GdRuSi (P4/nmm): theory against experiment

Lattice constant a. Calculations give 4.167 Å with PBEsol. In the lab it is 4.192 Å (CeFeSi type, 298 K, X-ray powder diffraction).

Net moment. Calculations give 2.549 μB/atom with r²SCAN+SOC, 2.567 μB/atom with r²SCAN, 2.501 μB/atom with v2-sregTM, 2.461 μB/atom with PBEsol and 2.409 μB/atom with LDA. Measurements give 2.3 μB (saturation moment per atom, CeFeSi type, 4 K, approximate, field-oriented free powder, magnetometry) and 2.133 μB (saturation moment per atom, magnetization).

Volume. Calculations give 19.78 Å³/atom with MACE-MPA-0 (machine-learned potential), 19.04 Å³/atom with PBEsol and 19.62 Å³/atom with r²SCAN. In the lab it is 19.11 Å³/atom (diffraction).

Lattice constant c. Calculations give 6.578 Å with PBEsol. Experiment gives 6.602 Å (CeFeSi type, 298 K, X-ray powder diffraction) and 6.586 Å (CeFeSi type).